At the HSE06 level, CaCu2O2 in No. 141 shows a computed minimum direct band gap of 2.75 eV.
At the HSE06 level, CaMoN3 in No. 12 shows a computed minimum direct band gap of 1.76 eV.
According to HSE06, Ba2S3 in No. 109 has a computed minimum direct band gap of 2.60 eV and a computed band-gap energy (incl. SOC) of 2.60 eV.
According to r2SCAN, Fe2ScSi2 in No. 57 has a computed minimum direct band gap of 0.35 eV.
At the HSE06 level, zincblende indium(III) phosphide in No. 216 shows a computed minimum direct band gap of 1.42 eV and a computed band-gap energy (incl. SOC) of 1.39 eV. As measured, it has a band gap of 1.35 eV (cubic (-43m)) and a band gap of 1.34 eV (298 K).
According to HSE06, Sr2YNbO6 (strontium yttrium niobate) in No. 14 has a computed minimum direct band gap of 4.92 eV and a computed band-gap energy (incl. SOC) of 4.89 eV. In experiments on it, the band gap is 3.9 eV (powder, diffuse reflectance).
According to HSE06, MgHgSe2 in I-42d has a computed minimum direct band gap of 1.65 eV and a computed band-gap energy (incl. SOC) of 1.54 eV.
At the HSE06 level, LaWN3 in R3c shows a computed minimum direct band gap of 2.27 eV. Experimentally, it has a smallest direct gap of 2.2 eV (powder).
According to r2SCAN+rVV10, LiN4ReSr2 in No. 11 has a computed minimum direct band gap of 2.20 eV.
At the HSE06 level, Ba2CuScO4 in P4/mmm shows a computed minimum direct band gap of 3.53 eV.
At the HSE06 level, Cu2S2Sr in No. 141 shows a computed minimum direct band gap of 3.07 eV and a computed band-gap energy (incl. SOC) of 3.06 eV.
At the HSE06 level, Cd2MgS3 in No. 36 shows a computed minimum direct band gap of 2.94 eV and a computed band-gap energy (incl. SOC) of 2.92 eV.